LDA+U predicts that NbVO5 in P4/nmm has a hole conductivity effective mass (directional harmonic mean) of 2.123 m_0.

GGA-PBEsol gives YbRu$_{2}$P$_{2}$ in I4/mmm, no. 139 a density of states within about 0.2 eV of the Fermi energy of 0.822 states/eV per atom.

DD-PBE0+SOC gives kesterite CZGS (+2% biaxial strain parallel to (100)) a calculated lowest direct bandgap of 1.590 eV. In experiments on unstrained Cu2ZnGeS4 (kesterite, I-4), the band gap is 1.85 eV (direct).

GGA-PBEsol gives Ca3SiO5 in P-43m an atomic volume of 13.4 Å^3/atom. In experiments on Ca3SiO5 (Cm), the volume is 13.36 Å³/atom (diffraction).

PBEsol+DMFT gives RuIr$_{5}$ in Cmmm, no. 65 a largest paramagnetic-state d-shell local moment at long times of 0.129 μB, a largest equal-time local magnetic moment of any d shell of 1.568 μB and a quasiparticle mass enhancement factor m*/m$_{b}$ of 1.040.

r²SCAN predicts that Ti4AlC2S in P-6m2 has a resistivity ρ at 300 K of 17.5 uOhm cm.

HSE predicts that TaPt$_{3}$ in Pm$\bar{3}$m, no. 221 has a bulk modulus B$_{0}$ of 288 GPa.

r2SCAN+SOC gives Y2Si in Cmcm a ΔH$_{f}$ of -0.64 eV per atom.

HSE gives Ge2O3 in R-3 a calculated energy gap of 3.89 eV.

r2SCAN+D3(BJ)-ATM predicts that Mg$_{2}$PtSn in P6$_{3}$/mmc, no. 194 has an atomic volume of 19.2 Å^3/atom.

SevenNet-0+D3(BJ) (machine-learned potential) gives Mg2GeS4 in Fd-3m (remark: without LO-TO splitting) a maximum zone-center phonon frequency (no LO-TO splitting) of 380 cm⁻¹.

SevenNet-0 (machine-learned potential) predicts that CuAl$_{2}$Se$_{3}$Br in Cm, no. 8 has a wavenumber of the lowest-lying optical phonon at the Brillouin zone centre (negative if imaginary) of 47.39 cm⁻¹.

MACE-MPA-0+D3(BJ) (machine-learned potential) gives Be$_{2}$AuGaSe$_{4}$ in I$\bar{4}$2m, no. 121 a wavenumber of the lowest-lying optical phonon at the Brillouin zone centre (negative if imaginary) of 32.37 cm⁻¹.

SevenNet-0 (machine-learned potential) predicts that RuRh$_{4}$Ga$_{5}$ in P4/mmm, no. 123 has a wavenumber of the lowest-lying optical phonon at the Brillouin zone centre (negative if imaginary) of 45.66 cm⁻¹.

MACE-MPA-0 (machine-learned potential) gives Co$_{2}$PdPt$_{5}$ in I4/mmm, no. 139 (under uniaxial strain of +1.2% in the [001] direction) a wavenumber of the lowest-lying optical phonon at the Brillouin zone centre (negative if imaginary) of 46.79 cm⁻¹.

GGA-PBEsol gives Sr2AuN in R-3m an atomic volume of 23.3 Å^3/atom. In the lab, Sr2AuN (Cmcm) shows a volume of 23.61 Å³/atom (diffraction).

HSE gives BaInO3 in Pm-3m a density of states within about 0.4 eV of the Fermi energy of 0.524 states/eV per atom.

GGA-PBEsol gives In$_{4}$Al$_{2}$As$_{3}$Sb$_{3}$ in P3m1, no. 156 a bulk modulus B$_{0}$ of 52 GPa.

r²SCAN gives MgAl$_{2}$Ge$_{2}$ in P$\bar{3}$m1, no. 164 a wavenumber of the lowest-lying optical phonon at the Brillouin zone centre (negative if imaginary) of 95.72 cm⁻¹.

r2SCAN+D3(BJ) predicts that SrCaI4 in P2/m (+2% biaxial strain in the (100) plane, other dimensions held) has an elastic strain energy of 3.744 meV/atom and a direction-averaged in-plane stress σ$_{ip}$ (positive for tension) of 0.665 GPa.

GGA-PBEsol gives ordered In0.25Ga0.25Sc0.5N in R3m (keeping the InGaAl2N4 lattice) a total (electronic + ionic) dielectric constant of 11.4.

GGA-PBEsol predicts that Mg$_{5}$ZnSe$_{6}$ in Cm, no. 8 has a ΔH$_{f}$ of -1.12 eV per atom.

MACE-MPA-0 (machine-learned potential) predicts that BaCd2O3 in P-3m1 has an elastic modulus C$_{44}$ of 32.15 GPa, a polycrystalline Poisson's ratio ν (Hill average) of 0.367, a longitudinal sound speed in the polycrystalline material of 4.330 km s⁻¹, a transverse sound velocity v$_{t}$ of the polycrystalline aggregate of 1.985 km s⁻¹ and a Debye temperature derived from elastic moduli of 264.3 K.

r2SCAN+D4+SOC gives FrLi3S2 in P-3m1 (+2% biaxial strain in the (10-10) plane, other dimensions held) an elastic strain energy of 1.491 meV/atom and a direction-averaged in-plane stress σ$_{ip}$ (positive for tension) of 0.342 GPa.

LDA predicts that MnCo$_{2}$Sn in Fm$\bar{3}$m, no. 225 (+1.5% biaxial strain parallel to (001)) has a magnetic moment of 1.25 μ_B/atom. Experimentally, unstrained MnCo2Sn (Fm-3m) has a saturation moment per atom of 1.27 μB.

r²SCAN gives Ga2Al3Sb5 in I-4m2 a D$_{calc}$ of 4.710 g/cc, a mean nearest-neighbour distance of 2.666 angstrom, a cell length a of 4.361 angstrom, a cell parameter along the c axis of 30.74 angstrom and an average distance from the Sb site to its 4 nearest neighbors of 2.668 angstrom.

GGA-PBEsol gives Ag$_{8}$SeF$_{6}$ in R$\bar{3}$, no. 148 a density of states within about 0.4 eV of the Fermi energy of 0.217 states/eV per atom, a polycrystalline shear modulus in the Voigt-Reuss-Hill approximation of 10.71 GPa, a Young's modulus (Voigt–Reuss–Hill average) of 29.52 GPa, an elastic modulus C$_{11}$ of 43.50 GPa, an elastic modulus C$_{12}$ of 29.65 GPa and an elastic modulus C$_{13}$ of 50.05 GPa.

GAM predicts that SnSe$_{2}$ (tin(IV) selenide) in I$\bar{4}$2d, no. 122 (under uniaxial strain of -4.5% in the [110] direction) has an elastic strain energy of 2.703 meV/atom and a longitudinal stress in uniaxial tension (+) or compression (−) of -0.509 GPa.

HSE predicts that Nb4ZnGeC2 in P-6m2 has a calculated energy gap of 0.00 eV.

MACE-MPA-0 (machine-learned potential) predicts that MgFeNi2C in P4/mmm (remark: without LO-TO splitting) has a maximum zone-center phonon frequency (no LO-TO splitting) of 545 cm⁻¹.

evGW0@r2SCAN gives PdP$_{2}$ (palladium diphosphide) in C2/c, no. 15 (under uniaxial strain of -2.4% in the [001] direction) a calculated lowest direct bandgap of 1.024 eV.

optB86b-vdW gives Ti$_{3}$Ta$_{2}$NbV$_{3}$Ru$_{3}$ in Cmm2, no. 35 a density of states within about 0.4 eV of the Fermi energy of 0.969 states/eV per atom.